DFT results

At the DFT-PBE level, FePbGeTaO6 (F-43m) shows an a-axis length of 8.006 Å, a mass density of 7.929 g/cm³ and an average nearest-neighbor distance of 2.160 Å.
According to PW91, a two-dimensional crystal of HgGeI4 has a calculated bandgap energy of 1.02 eV.
According to DFT-r2SCAN, Li13Sn5 (P-3m1, No. 164) (+0.8% uniaxial strain along [1-100]) has an average DOS within approximately ±0.4 eV of the Fermi level of 0.177 states/eV per atom, an E_strained − E_unstrained of 0.234 meV per atom and a uniaxial stress σ (positive in tension) of 0.499 GPa.
At the DFT (LDA) level, Ga4TeSe2S (P3m1) (remark: doubtful: the gap is so narrow that the bands may be inverted) shows an average electron effective mass of 0.10 m0.
According to DFT-PBE, sodium aluminum hydride (I41/a, No. 88) (-4.5% biaxial strain in the (001) plane) has a calculated bandgap energy of 4.43 eV.
According to DFT (LDA), B20 manganese monosilicide (+3% biaxial strain in the (111) plane, other dimensions held) has an average DOS within approximately ±0.2 eV of the Fermi level of 0.876 states/eV per atom, a spin polarisation of the electronic states near the Fermi level of 4.43 % and a largest local magnetic moment (spin contribution) of 1.821 μ_B. Experiment gives unstrained MnSi (B20, P213) an ordered moment of 0.4 μB (for Mn, approximate, helical ordered state).
At the DFT-PBE level, SnCO4 (I-4, No. 82) (+2.4% biaxial strain in the (001) plane) shows a softest optical mode frequency at q = 0 (negative if unstable) of 152.3 cm⁻¹, a ⟨ε_∞⟩ of 3.456, a direction-averaged n(0) of 1.859 and a birefringence Δn (n_e − n_o) of -0.023.
At the HSE06@PBE level, GaAlO3 (R3c, No. 161) (-1% biaxial strain in the (0001) plane) shows a calculated bandgap energy of 5.48 eV. Experimentally, GaAlO3 (alloy, R-3c) has a band gap of 6.45 eV (film, XPS energy-loss onset).